fcc Fe in Fm-3m by MACE-MPA-0 (machine-learned potential) (remark: not the ground state) -> V/N 10.3 Å³ per atom [experiment: volume = 11.89 Å³/atom (diffraction)]
Mo3S4Se2, sheet by DFT-PBEsol (remark: doubtful) -> IP 5.48 eV
orthorhombic YSc2In2N5 in Imm2, no. 44 by r2SCAN+rVV10+SOC (remark: doubtful) -> direction-averaged hole mass mh (harmonic mean) 0.433 m0
orthorhombic ordered InTe0.5S0.5 in Fmmm, no. 69, +1% biaxial strain in the (010) plane by DFT-PBEsol -> energy difference ΔE with respect to the unstrained lattice 0.947 meV atom⁻¹, average in-plane normal stress (+ tensile, − compressive) 0.535 GPa
orthorhombic ordered Ge0.5Si0.5O2 in Cmmm, no. 65, on the lattice of SnSiO4 by DFT-PBEsol (remark: doubtful) -> low-frequency dielectric constant 25.1
rhombohedral ordered In0.5Al0.5As0.5Sb0.5 in R3m, no. 160, on the lattice of InAlPSb by DFT-PBE -> avg. NN distance rNN 2.591 Å, average distance from the As site to its 4 nearest neighbors 2.570 Å
AuBi in P4/mmm by rSCAN -> mean density of states in a window of roughly ±0.4 eV centred on EF 0.409 states/eV per atom
ordered Hf0.5Zr0.5S2, sheet, -1.5% biaxial strain in its plane by DFT-PBE -> energy difference ΔE with respect to the unstrained lattice 5.679 meV atom⁻¹, mean in-plane 2D stress (positive = tensile) -1.481 N/m
rhombohedral Bi3Sb2Te5 in R-3m, no. 166 by PET-OMAD-S (machine-learned potential) (remark: without LO-TO splitting) -> highest-frequency Γ mode without LO–TO splitting 116 1/cm
cubic Mn4SnN4 in P-43m, no. 215, on the lattice of Cu4SnN4 by DFT-PBE (remark: doubtful) -> calculated band gap 0.00 eV
tetragonal AuReO4 in I41/a, no. 88 by RPBE (remark: doubtful: it includes the strain energy of another functional's geometry) -> formation enthalpy -0.87 eV atom⁻¹
CuCl2 in Pnnm, -3% biaxial strain in the (010) plane by rev-vdW-DF2 -> maximum first-shell bond length around copper 2.253 Å, ε⊥ (normal to the (010) plane) 2.899 %